First-principles data

trigonal In2BN3 in P3m1, trigonal by WC => theoretical E_g^dir 0.267 eV
GaAl3O6 in R3, -2.4% biaxial strain in the (0001) plane by PBE+D3 => theoretical E_g^dir 4.884 eV; vs observed: GaAl3O6 (alloy, R-3c): band gap = 7.88 eV (film, XPS energy-loss onset)
wurtzite Si0.5Ge0.5 in P63mc, hexagonal, (11-20) in-plane biaxial strain of +2.4%, no out-of-plane cell relaxation by PBE0 => theoretical E_g^dir 1.629 eV
tetragonal Sr2PbTiO6 in P4mm, tetragonal by LDA => theoretical E_g^dir 1.428 eV
rhombohedral NaLiTaNbO6 in R3, rhombohedral, +3.6% [0001] uniaxial strain, lateral dimensions fixed by HSE06@PBE => theoretical E_g^dir 6.236 eV
WMoSe4 in Pmma by GGA-PBEsol => theoretical E_g^dir 1.040 eV; vs observed: WMoSe4 (alloy, P63/mmc): smallest direct gap = 1.6 eV (80 K, reflectance)
monoclinic GeSi2O6 in C2, monoclinic, (100) in-plane biaxial strain of -2.25%, no out-of-plane cell relaxation by vdW-DF-cx => theoretical E_g^dir 4.500 eV
orthorhombic SrHgPBr in Pmm2, orthorhombic, -2% uniaxial deformation along [010] by LDA => theoretical E_g^dir 0.848 eV
tetragonal NaAgO in I4/mmm, tetragonal, +1% uniaxial deformation along [001] by HSE06@PBE => theoretical E_g^dir 2.506 eV
AgCu3O2 in Cmce, -1% uniaxial strain along [100] by PBEsol0 => theoretical E_g^dir 2.538 eV
rock-salt SrTe in Fm-3m, -2.4% uniaxial strain along [001] by GW (G0W0 from PBE) => theoretical E_g^dir 3.640 eV; vs observed: unstrained SrTe (Fm-3m): smallest direct gap = 3.6 eV (optical spectroscopy)
orthorhombic ZrSi2O6 in C222, orthorhombic, ε_biax = +2.4% in the (001) plane by MS2 => theoretical E_g^dir 5.552 eV